First-principles data

We ran CHGNet 0.3.0 (machine-learned potential) on the (10-10) hexagonal Mg4PBr5 surface (P-62m, No. 189) (6.8-Å-thick slab) and found that its surface energy σ is 0.07 J/m2.

When orthorhombic Ga2AlAsNP (C2221, No. 20) is calculated with SCAN, the hole effective mass mh* harmonically averaged over directions is 0.674 mₑ.

We ran MEAM (force field) on Cu3Au-type PdCu3 and found that its volume is 12.0 Å³ per atom. In experiments on it, the volume is 12.56 Å³/atom (diffraction).

When the (010) surface of AgInS2 (Pna21) (8.2 Å film) is calculated with LDA (remark: doubtful: it includes the strain energy of another functional's geometry), the surface energy σ is 0.48 J/m2.

We ran PBE on cubic Ru2CoSn (Fm-3m, No. 225) and found that its a-axis length is 6.198 Å.

When a Sr substitutional on La (site 1 of 2) in monoclinic La2TaNbO8 (C2, No. 5) (sublattice concentration 1/4) is calculated with r2SCAN, the a-axis length is 7.320 Å, the b lattice parameter is 11.51 Å, the unit-cell edge length c is 5.166 Å, the average nearest-neighbor distance at the 8-coordinate dopant site is 2.563 Å and the per-atom volume change ΔV/V0 is 0.628 %.

We ran WC on a neutral Ru-on-Rh antisite in Ru2RhNiAl4 (R-3m) (32-atom cell) (remark: doubtful: the average over energy may be far from the value at the Fermi level itself, and can even change the other way) and found that its DOS near EF (about ±0.4 eV) is 0.251 states/eV per atom.

When a neutral native In interstitial in trigonal In2AlP3 (P3m1, No. 156) (24-atom supercell, elemental reference states) is calculated with PBEsol, the formation enthalpy is 3.61 eV.

When the (10-10) surface of NiAg (R-3m) (6.2 Å film) is calculated with LDA (remark: doubtful), the DOS near EF (about ±0.2 eV) is 1.378 states/eV per atom.

We ran PBE on the (100) surface of CoB (Pnma) (10.2 Å film) and found that its electron work function is 3.90 eV.

We ran PBE on an O substitutional on N in hexagonal Ti2InN (P63/mmc, No. 194) (sublattice concentration 1/8) (remark: doubtful: it includes the strain energy of another functional's geometry) and found that its substitution energy is -0.69 eV.

We ran PBE+D3(BJ) on CuPt-ordered Ga2AsSb (R3m, No. 160) (remark: doubtful) and found that its DOS near EF (about ±0.2 eV) is 0.030 states/eV per atom.

When Si5C3 (Pm) is calculated with LDA, the DOS near EF (about ±0.4 eV) is 0.134 states/eV per atom.

We ran MACE-MPA-0 (machine-learned potential) on GeHf2O6 (C222) and found that its highest phonon frequency at q = 0 for the cell used in the calculation is 894.0 cm-1.

We ran PBE on an ultrathin sheet of CdI2 and found that its E_vac − E_VBM is 6.41 eV.

We ran PBEsol+D3 on an ultrathin sheet of rhombohedral BiSbTe3 (R3m, No. 160) (2-layer slab) (remark: doubtful: it includes the strain energy of another functional's geometry) and found that its cleaving energy is 0.59 J/m2.